{"compound": "delafossite copper gallium oxide", "space_group": "R3̄m", "method": "r²SCAN+U+rVV10", "bulk modulus [GPa]": 176, "experimental value": "bulk modulus 202 GPa (delafossite, powder)"}
{"compound": "CaLa2Si2S2", "space_group": "R-3m", "method": "DFT-r2SCAN", "bulk modulus [GPa]": 74}
{"compound": "CoGe₂ (cobalt digermanide)", "space_group": "Fm3̄m", "method": "DFT-r2SCAN", "bulk modulus [GPa]": 141}
{"compound": "KNaSb₂O₆", "space_group": "R3̄", "method": "DFT-r2SCAN", "bulk modulus [GPa]": 88}
{"compound": "K₆Ni₃Sb₂P₄", "space_group": "Cmcm", "method": "DFT-r2SCAN", "bulk modulus [GPa]": 23}
{"compound": "Pt2TiO6", "space_group": "P21212", "method": "r²SCAN+U", "bulk modulus [GPa]": 229}
{"compound": "ScCu2Si2", "space_group": "I4/mmm", "method": "DFT-r2SCAN", "bulk modulus [GPa]": 132}
{"compound": "MnAg₃", "space_group": "I4/mmm", "method": "DFT-r2SCAN", "bulk modulus [GPa]": 101}